DFT results

ordered Ge0.25Si0.75O2 (C2/m, No. 12), -0.5% biaxial strain in the (100) plane; HSE06@PBE; computed bandgap: 6.02 eV
wurtzite LiBr; PBE0@PBE; computed bandgap: 6.88 eV; vs measured: LiBr (NaCl structure, Fm-3m): band gap 7.6 eV
ordered In0.75Ga0.25Se (P3m1, No. 156), +1.8% shear strain between [1-100] and [0001]; PBEsol+D3(BJ); computed bandgap: 0.24 eV
ordered PbS0.5Se0.5 (Fd-3m, No. 227); HSE06@PBE; computed bandgap: 0.60 eV; vs measured: PbS0.5Se0.5 (alloy, Fm-3m): band gap 0.33 eV (300 K)
In2TeS (Fmmm); PW91; computed bandgap: 0.00 eV
TiW2NbO8 (P2/m, No. 10), +3% biaxial strain in the (010) plane, other dimensions held; PBE; computed bandgap: 0.00 eV
ScIn2GaO6 (R3, No. 146); PBE0; computed bandgap: 4.51 eV
In2AlGaO6 (Cm, No. 8), +0.8% biaxial strain in the (001) plane; HSE06@PBE; computed bandgap: 3.33 eV